Computed values

In experiments on Mg2Ge (Fm-3m), the thermal conductivity is 0.1 W/(cm K) (298 K, modulated Angström method). antifluorite Mg₂Ge was studied in Boltzmann equation in the hybrid HSE06, where its coherence fraction κC/κL at room temperature (HSE06, BTE) equals 2.14 %, its max/min LTC anisotropy at room temperature (DFT-HSE06 + BTE) equals 1.00, its lattice thermal conductivity along the least conductive direction at room temperature (BTE, HSE06) equals 9.49 W m⁻¹ K⁻¹, its mean relative phonon linewidth at room temperature (HSE06) equals 1.2 % and its average lattice thermal conductivity at room temperature (HSE06) equals 9.49 W m⁻¹ K⁻¹. Within Boltzmann equation in the hybrid HSE06, monoclinic MgZn₃O₄ (space group Cm) is found to have a coherence fraction κC/κL at room temperature (HSE06, BTE) of 1.00 %, a max/min LTC anisotropy at room temperature (DFT-HSE06 + BTE) of 1.19, a phonon thermal conductivity κph at room temperature in the direction of poorest heat conduction, calculated with HSE06 of 30.7 W m⁻¹ K⁻¹, an average phonon linewidth as a percentage of frequency at room temperature from a BTE calculation at the HSE06 level of 0.90 % and an orientationally averaged κph at room temperature from the BTE with HSE06 force constants of 32.64 W m⁻¹ K⁻¹. inverse spinel Cd₂SnO₄ (space group Imma) was studied in Boltzmann equation in the hybrid HSE06, where its coherence fraction κC/κL at room temperature (HSE06, BTE) equals 4.00 %, its max/min LTC anisotropy at room temperature (DFT-HSE06 + BTE) equals 1.32, its lattice thermal conductivity along the least conductive direction at room temperature (BTE, HSE06) equals 8.07 W m⁻¹ K⁻¹, its average phonon linewidth as a percentage of frequency at room temperature from a BTE calculation at the HSE06 level equals 2.00 %, its orientationally averaged κph at room temperature from the BTE with HSE06 force constants equals 9.20 W m⁻¹ K⁻¹ and its directionally averaged HSE06 κL at room temperature with 20 nm grains equals 3 W m⁻¹ K⁻¹. Within Boltzmann equation in the hybrid HSE06, orthorhombic Ca₅Al₆O₁₄ (space group Cmc2₁) is found to have a coherence fraction κC/κL at room temperature (HSE06, BTE) of 31.90 % and an average phonon linewidth as a percentage of frequency at room temperature from a BTE calculation at the HSE06 level of 2.44 %. Within Boltzmann equation in the hybrid HSE06, rhombohedral ErAl₃Ge₃ (space group R-3) is found to have a coherence fraction κC/κL at room temperature (HSE06, BTE) of 3.00 % and a mean relative phonon linewidth at room temperature (HSE06) of 1.1 %. Within Boltzmann equation in the hybrid HSE06, monoclinic LiFeGe₂O₆ (space group C2/c) is found to have a coherence fraction κC/κL at room temperature (HSE06, BTE) of 9.02 % and an average phonon linewidth as a percentage of frequency at room temperature from a BTE calculation at the HSE06 level of 2.56 %. Within Boltzmann equation in the hybrid HSE06, sarcopside-type Ni₃(PO₄)₂ is found to have a coherence fraction κC/κL at room temperature (HSE06, BTE) of 5.00 % and an average phonon linewidth as a percentage of frequency at room temperature from a BTE calculation at the HSE06 level of 1.65 %. Within Boltzmann equation in the hybrid HSE06, double perovskite Ba2MnWO6 (space group Fm-3m) is found to have a coherence fraction κC/κL at room temperature (HSE06, BTE) of 8.86 % and a mean relative phonon linewidth at room temperature (HSE06) of 2.5 %. Within Boltzmann equation in the hybrid HSE06, orthorhombic Y₂HfO₅ (space group Cmcm) is found to have a coherence fraction κC/κL at room temperature (HSE06, BTE) of 3.08 %, a max/min LTC anisotropy at room temperature (DFT-HSE06 + BTE) of 1.58, a lattice thermal conductivity along the least conductive direction at room temperature (BTE, HSE06) of 8.10 W m⁻¹ K⁻¹, a mean relative phonon linewidth at room temperature (HSE06) of 1.6 % and an average lattice thermal conductivity at room temperature (HSE06) of 10.96 W m⁻¹ K⁻¹. hexagonal YGaO3 (space group P63cm) was studied in Boltzmann equation in the hybrid HSE06, where its coherence fraction κC/κL at room temperature (HSE06, BTE) equals 7.84 %, its max/min LTC anisotropy at room temperature (DFT-HSE06 + BTE) equals 1.53, its lattice thermal conductivity along the least conductive direction at room temperature (BTE, HSE06) equals 8.79 W m⁻¹ K⁻¹, its average phonon linewidth as a percentage of frequency at room temperature from a BTE calculation at the HSE06 level equals 2.99 % and its average lattice thermal conductivity at room temperature (HSE06) equals 10.35 W m⁻¹ K⁻¹. monoclinic Sb₂SiO₅ (space group C2/c) was studied in Boltzmann equation in the hybrid HSE06, where its coherence fraction κC/κL at room temperature (HSE06, BTE) equals 12.84 %, its max/min LTC anisotropy at room temperature (DFT-HSE06 + BTE) equals 2.21, its lattice thermal conductivity along the least conductive direction at room temperature (BTE, HSE06) equals 2.14 W m⁻¹ K⁻¹, its average phonon linewidth as a percentage of frequency at room temperature from a BTE calculation at the HSE06 level equals 2.48 % and its average lattice thermal conductivity at room temperature (HSE06) equals 3.05 W m⁻¹ K⁻¹. monoclinic Sr₄BiO₇ (space group P2₁) was studied in Boltzmann equation in the hybrid HSE06, where its coherence fraction κC/κL at room temperature (HSE06, BTE) equals 28.00 % and its mean relative phonon linewidth at room temperature (HSE06) equals 4.8 %. Within Boltzmann equation in the hybrid HSE06, ZrCuSiAs-type LaZnAsO (space group P4/nmm) is found to have a coherence fraction κC/κL at room temperature (HSE06, BTE) of 1.94 %, a max/min LTC anisotropy at room temperature (DFT-HSE06 + BTE) of 2.58, a lattice thermal conductivity along the least conductive direction at room temperature (BTE, HSE06) of 3.03 W m⁻¹ K⁻¹, an average phonon linewidth as a percentage of frequency at room temperature from a BTE calculation at the HSE06 level of 1.87 % and an average lattice thermal conductivity at room temperature (HSE06) of 6.22 W m⁻¹ K⁻¹. monoclinic CuNbO₃ (space group C2/m) was studied in Boltzmann equation in the hybrid HSE06, where its coherence fraction κC/κL at room temperature (HSE06, BTE) equals 17.62 %, its max/min LTC anisotropy at room temperature (DFT-HSE06 + BTE) equals 2.52, its lattice thermal conductivity along the least conductive direction at room temperature (BTE, HSE06) equals 1.70 W m⁻¹ K⁻¹, its average phonon linewidth as a percentage of frequency at room temperature from a BTE calculation at the HSE06 level equals 3.96 % and its average lattice thermal conductivity at room temperature (HSE06) equals 2.7 W m⁻¹ K⁻¹. Cu2BeSnTe4 (space group I-4) was studied in Boltzmann equation in the hybrid HSE06, where its coherence fraction κC/κL at room temperature (HSE06, BTE) equals 0.77 %, its max/min LTC anisotropy at room temperature (DFT-HSE06 + BTE) equals 1.09, its lattice thermal conductivity along the least conductive direction at room temperature (BTE, HSE06) equals 7.63 W m⁻¹ K⁻¹, its mean relative phonon linewidth at room temperature (HSE06) equals 1.2 % and its average lattice thermal conductivity at room temperature (HSE06) equals 8.1 W m⁻¹ K⁻¹. Within Boltzmann equation in the hybrid HSE06, tetragonal In₂SnTe (space group I-42d) is found to have a coherence fraction κC/κL at room temperature (HSE06, BTE) of 2.37 % and an average phonon linewidth as a percentage of frequency at room temperature from a BTE calculation at the HSE06 level of 1.84 %. FeSi-type RuGe was studied in Boltzmann equation in the hybrid HSE06, where its coherence fraction κC/κL at room temperature (HSE06, BTE) equals 1.30 %, its max/min LTC anisotropy at room temperature (DFT-HSE06 + BTE) equals 1.00, its lattice thermal conductivity along the least conductive direction at room temperature (BTE, HSE06) equals 11.69 W m⁻¹ K⁻¹, its average phonon linewidth as a percentage of frequency at room temperature from a BTE calculation at the HSE06 level equals 0.53 % and its average lattice thermal conductivity at room temperature (HSE06) equals 11.7 W m⁻¹ K⁻¹. Within Boltzmann equation in the hybrid HSE06, cubic Lu₃Os₃Ga₈Sb (space group Pm-3m) is found to have a coherence fraction κC/κL at room temperature (HSE06, BTE) of 8.52 % and an average phonon linewidth as a percentage of frequency at room temperature from a BTE calculation at the HSE06 level of 1.96 %. Within Boltzmann equation in the hybrid HSE06, Li7NbO6 (space group R3) is found to have a coherence fraction κC/κL at room temperature (HSE06, BTE) of 24.31 %, a max/min LTC anisotropy at room temperature (DFT-HSE06 + BTE) of 1.38, a lattice thermal conductivity along the least conductive direction at room temperature (BTE, HSE06) of 3.05 W m⁻¹ K⁻¹, an average phonon linewidth as a percentage of frequency at room temperature from a BTE calculation at the HSE06 level of 5.34 % and an average lattice thermal conductivity at room temperature (HSE06) of 3.44 W m⁻¹ K⁻¹. Within Boltzmann equation in the hybrid HSE06, wurtsalt ZnZrN₂ is found to have a coherence fraction κC/κL at room temperature (HSE06, BTE) of 2.48 %, a max/min LTC anisotropy at room temperature (DFT-HSE06 + BTE) of 1.06, a phonon thermal conductivity κph at room temperature in the direction of poorest heat conduction, calculated with HSE06 of 8.90 W m⁻¹ K⁻¹, an average phonon linewidth as a percentage of frequency at room temperature from a BTE calculation at the HSE06 level of 2.99 % and an orientationally averaged κph at room temperature from the BTE with HSE06 force constants of 9.25 W m⁻¹ K⁻¹. rhombohedral Ca₃UO₆ (space group R-3) was studied in Boltzmann equation in the hybrid HSE06, where its coherence fraction κC/κL at room temperature (HSE06, BTE) equals 8.53 %, its max/min LTC anisotropy at room temperature (DFT-HSE06 + BTE) equals 1.01, its lattice thermal conductivity along the least conductive direction at room temperature (BTE, HSE06) equals 5.51 W m⁻¹ K⁻¹, its mean relative phonon linewidth at room temperature (HSE06) equals 1.9 % and its average lattice thermal conductivity at room temperature (HSE06) equals 5.55 W m⁻¹ K⁻¹. wurtz-kesterite Li₂ZnSnS₄ was studied in Boltzmann equation in the hybrid HSE06, where its coherence fraction κC/κL at room temperature (HSE06, BTE) equals 1.62 %, its max/min LTC anisotropy at room temperature (DFT-HSE06 + BTE) equals 1.26, its lattice thermal conductivity along the least conductive direction at room temperature (BTE, HSE06) equals 7.05 W m⁻¹ K⁻¹, its average phonon linewidth as a percentage of frequency at room temperature from a BTE calculation at the HSE06 level equals 1.25 % and its average lattice thermal conductivity at room temperature (HSE06) equals 7.89 W m⁻¹ K⁻¹. Within Boltzmann equation in the hybrid HSE06, orthorhombic CaMgGeO₄ (space group Pnma) is found to have a coherence fraction κC/κL at room temperature (HSE06, BTE) of 6.36 %, a max/min LTC anisotropy at room temperature (DFT-HSE06 + BTE) of 1.54, a lattice thermal conductivity along the least conductive direction at room temperature (BTE, HSE06) of 4.53 W m⁻¹ K⁻¹, an average phonon linewidth as a percentage of frequency at room temperature from a BTE calculation at the HSE06 level of 1.84 % and an average lattice thermal conductivity at room temperature (HSE06) of 6.01 W m⁻¹ K⁻¹. Experimentally, CdGeP2 (I-42d) has a thermal conductivity of 11 W/(m K) (300 K). Within Boltzmann equation in the hybrid HSE06, chalcopyrite CdGeP2 (space group I-42d) is found to have a coherence fraction κC/κL at room temperature (HSE06, BTE) of 0.81 %, a max/min LTC anisotropy at room temperature (DFT-HSE06 + BTE) of 1.00, a lattice thermal conductivity along the least conductive direction at room temperature (BTE, HSE06) of 15.59 W m⁻¹ K⁻¹, an average phonon linewidth as a percentage of frequency at room temperature from a BTE calculation at the HSE06 level of 0.65 %, an orientationally averaged κph at room temperature from the BTE with HSE06 force constants of 15.59 W m⁻¹ K⁻¹ and a directionally averaged HSE06 κL at room temperature with 20 nm grains of 2.3 W m⁻¹ K⁻¹. In the lab, LiGaO2 (Pna21) shows a thermal conductivity of 17 W/(m K) (single crystal, 295 K, 3-omega). Within Boltzmann equation in the hybrid HSE06, β-LiGaO₂ is found to have a coherence fraction κC/κL at room temperature (HSE06, BTE) of 1.07 %, a max/min LTC anisotropy at room temperature (DFT-HSE06 + BTE) of 1.15, a lattice thermal conductivity along the least conductive direction at room temperature (BTE, HSE06) of 18.18 W m⁻¹ K⁻¹, an average phonon linewidth as a percentage of frequency at room temperature from a BTE calculation at the HSE06 level of 1.00 % and an average lattice thermal conductivity at room temperature (HSE06) of 19.58 W m⁻¹ K⁻¹. Within Boltzmann equation in the hybrid HSE06, monoclinic CuBeGaSe₃ (space group Cm) is found to have a coherence fraction κC/κL at room temperature (HSE06, BTE) of 0.73 %, a max/min LTC anisotropy at room temperature (DFT-HSE06 + BTE) of 1.28, a lattice thermal conductivity along the least conductive direction at room temperature (BTE, HSE06) of 8.58 W m⁻¹ K⁻¹, an average phonon linewidth as a percentage of frequency at room temperature from a BTE calculation at the HSE06 level of 1.38 % and an average lattice thermal conductivity at room temperature (HSE06) of 9.7 W m⁻¹ K⁻¹. Within Boltzmann equation in the hybrid HSE06, monoclinic PtTeO₄ (space group C2/c) is found to have a coherence fraction κC/κL at room temperature (HSE06, BTE) of 2.04 %, a max/min LTC anisotropy at room temperature (DFT-HSE06 + BTE) of 2.30, a lattice thermal conductivity along the least conductive direction at room temperature (BTE, HSE06) of 4.86 W m⁻¹ K⁻¹, a mean relative phonon linewidth at room temperature (HSE06) of 1.7 % and an average lattice thermal conductivity at room temperature (HSE06) of 7.9 W m⁻¹ K⁻¹. orthorhombic La₂GaP (space group Cmcm) was studied in Boltzmann equation in the hybrid HSE06, where its coherence fraction κC/κL at room temperature (HSE06, BTE) equals 2.25 % and its average phonon linewidth as a percentage of frequency at room temperature from a BTE calculation at the HSE06 level equals 1.57 %. Experiment gives NaBiTe2 (alloy, Fm-3m) a thermal conductivity of 0.64 W/(m K) (300 K). rhombohedral NaBiTe₂ (space group R-3m) was studied in Boltzmann equation in the hybrid HSE06, where its coherence fraction κC/κL at room temperature (HSE06, BTE) equals 18.60 %, its max/min LTC anisotropy at room temperature (DFT-HSE06 + BTE) equals 1.85, its lattice thermal conductivity along the least conductive direction at room temperature (BTE, HSE06) equals 0.57 W m⁻¹ K⁻¹, its average phonon linewidth as a percentage of frequency at room temperature from a BTE calculation at the HSE06 level equals 7.20 % and its average lattice thermal conductivity at room temperature (HSE06) equals 0.886 W m⁻¹ K⁻¹. Within Boltzmann equation in the hybrid HSE06, tetragonal AgAlSnTe₄ (space group I-4) is found to have a coherence fraction κC/κL at room temperature (HSE06, BTE) of 1.86 %, a lattice thermal conductivity anisotropy κ_max/κ_min at room temperature (HSE06) of 1.18, a phonon thermal conductivity κph at room temperature in the direction of poorest heat conduction, calculated with HSE06 of 2.16 W m⁻¹ K⁻¹, a mean relative phonon linewidth at room temperature (HSE06) of 1.8 % and an orientationally averaged κph at room temperature from the BTE with HSE06 force constants of 2.29 W m⁻¹ K⁻¹. Within Boltzmann equation in the hybrid HSE06, LuMoO4 (space group C2/c) is found to have a coherence fraction κC/κL at room temperature (HSE06, BTE) of 6.43 % and an average phonon linewidth as a percentage of frequency at room temperature from a BTE calculation at the HSE06 level of 2.19 %. When MgO (Fm-3m) is measured, the thermal conductivity is 37.7 W/(m K) (298 K). MgO was studied in Boltzmann equation in the hybrid HSE06, where its coherence fraction κC/κL at room temperature (HSE06, BTE) equals 0.44 %, its max/min LTC anisotropy at room temperature (DFT-HSE06 + BTE) equals 1.00, its lattice thermal conductivity along the least conductive direction at room temperature (BTE, HSE06) equals 54.28 W m⁻¹ K⁻¹, its average phonon linewidth as a percentage of frequency at room temperature from a BTE calculation at the HSE06 level equals 0.80 %, its orientationally averaged κph at room temperature from the BTE with HSE06 force constants equals 54.28 W m⁻¹ K⁻¹ and its directionally averaged HSE06 κL at room temperature with 20 nm grains equals 19.16 W m⁻¹ K⁻¹.